Computed values

Crystal & Symmetry & Case & Functional & Result & expt. \\
\hline
iron cobalt boride FeCo₂B & No. 62 & ε_biax = +1.2% in the (010) plane & r2SCAN meta-GGA & cell length a 5.328 Å; unit cell dimension b 6.446 Å; lattice constant c 4.494 Å; density ρ 7.941 g/cm3; mean NN distance 2.066 Å; minimum first-shell coordination distance d_min of Fe 2.156 Å & - \\
magnesium cobalt bismuth oxide MgCo₂BiO₆ & No. 146 & - & r2SCAN meta-GGA & cell length a 5.180 Å; lattice constant c 13.00 Å; density ρ 7.374 g/cm3; mean NN distance 1.952 Å; minimum first-shell coordination distance d_min of Bi 2.201 Å; maximum first-shell Bi–neighbour separation r_max 2.323 Å & - \\
lutetium scandium antimonide Lu₃ScSb₄ & No. 221 & -1.5% strain applied along the [111] axis & r2SCAN meta-GGA & cell length a 6.025 Å; density ρ 8.027 g/cm3; mean NN distance 3.012 Å; minimum first-shell coordination distance d_min of Sc 3.012 Å; maximum first-shell Sc–neighbour separation r_max 3.012 Å; mean transverse normal strain 0.569 % & - \\
Ti₅Ge₂Si₃ & No. 10 & - & r2SCAN meta-GGA & cell length a 6.757 Å; unit cell dimension b 2.783 Å; lattice constant c 8.163 Å; density ρ 5.234 g/cm3; mean NN distance 2.709 Å; interaxial angle β in the conventional cell 104.3 ° & - \\
zinc titanium nitride & No. 33 & - & r2SCAN meta-GGA & cell length a 5.660 Å; unit cell dimension b 6.534 Å; lattice constant c 5.196 Å; density ρ 4.883 g/cm3; mean NN distance 1.951 Å & - \\
molybdenum rhenium sulfide MoReS₄ & No. 187 & pressure: 1.5 GPa & r²SCAN+rVV10 & cell length a 3.186 Å; lattice constant c 11.97 Å; density ρ 6.478 g/cm3; mean NN distance 2.396 Å; minimum first-shell coordination distance d_min of S 2.386 Å; maximum first-shell S–neighbour separation r_max 2.406 Å & - \\
Mg₃Sn₃Se₂Te₄ & No. 12 & +1% strain applied along the [001] axis & HSE06 hybrid DFT & cell length a 18.56 Å; unit cell dimension b 4.266 Å; lattice constant c 8.725 Å; density ρ 5.437 g/cm3; mean NN distance 2.902 Å; minimum first-shell coordination distance d_min of Te 2.942 Å & - \\
C₂₀H₁₇ClN₂O₄ & No. 1 & pressure: 4 GPa & HSE06+D3 & cell length a 5.119 Å; unit cell dimension b 8.751 Å; lattice constant c 8.943 Å; density ρ 1.755 g/cm3; mean NN distance 1.156 Å; minimum first-shell coordination distance d_min of H 1.027 Å & C20H17ClN2O4 (P1): a = 5.711, b = 9.011, c = 9.451 Å (single crystal, 296 K, single-crystal X-ray diffraction, on the paper's own axes) \\
tantalum tungsten sulfide TaW₂S₆ & No. 8 & - & r²SCAN+D3(BJ) & cell length a 12.28 Å; unit cell dimension b 3.230 Å; lattice constant c 9.617 Å; density ρ 7.475 g/cm3; mean NN distance 2.411 Å; interaxial angle β in the conventional cell 120.3 ° & - \\
Ge₄Si₇C & No. 156 & ε_biax = -0.75% in the (0001) plane & r2SCAN meta-GGA & cell length a 3.761 Å; lattice constant c 18.71 Å; density ρ 3.616 g/cm3; mean NN distance 2.274 Å; minimum first-shell coordination distance d_min of C 2.017 Å; maximum first-shell C–neighbour separation r_max 2.238 Å & - \\
titanium vanadium telluride Ti₂VTe₄ & No. 2 & - & DFT (PBEsol) & cell length a 3.700 Å; unit cell dimension b 6.802 Å; lattice constant c 7.323 Å; density ρ 6.884 g/cm3; mean NN distance 2.700 Å; minimum first-shell coordination distance d_min of Ti 2.694 Å & - \\
orthorhombic SrCuO₂ & - & -1% strain applied along the [010] axis & r2SCAN meta-GGA & cell length a 3.408 Å; unit cell dimension b 11.19 Å; lattice constant c 5.646 Å; density ρ 5.653 g/cm3; mean NN distance 2.099 Å; minimum first-shell coordination distance d_min of O 1.930 Å & SrCuO2 (orthorhombic zigzag-chain, Cmcm): a = 3.577, b = 16.342, c = 3.918 Å (single crystal, Cmcm setting, on the paper's own axes); unstrained SrCuO2 (Cmcm): density = 5.32 g/cm³ (single crystal, X-ray density) \\
Al₄SnSiSe₂ & No. 82 & - & HSE06 hybrid DFT & cell length a 5.829 Å; lattice constant c 11.80 Å; density ρ 3.419 g/cm3; mean NN distance 2.484 Å & - \\
Lu₄CuIn₃ intermetallic & No. 123 & - & r2SCAN meta-GGA & cell length a 3.409 Å; lattice constant c 16.05 Å; density ρ 9.863 g/cm3; mean NN distance 3.100 Å; minimum first-shell coordination distance d_min of Cu 2.915 Å; maximum first-shell Cu–neighbour separation r_max 2.915 Å & - \\
Fe₄PtNi intermetallic & No. 65 & ε_biax = +0.8% in the (001) plane & DFT (PBEsol) & cell length a 3.580 Å; unit cell dimension b 11.32 Å; lattice constant c 3.522 Å; density ρ 11.10 g/cm3; mean NN distance 2.511 Å; minimum first-shell coordination distance d_min of Ni 2.511 Å & - \\
aluminum silicide Al₆Si₅ & No. 167 & pressure: 15 GPa & HSE06 hybrid DFT & cell length a 10.71 Å; lattice constant c 11.07 Å; density ρ 2.741 g/cm3; mean NN distance 2.348 Å; minimum first-shell coordination distance d_min of Si 2.296 Å; maximum first-shell Si–neighbour separation r_max 2.491 Å & - \\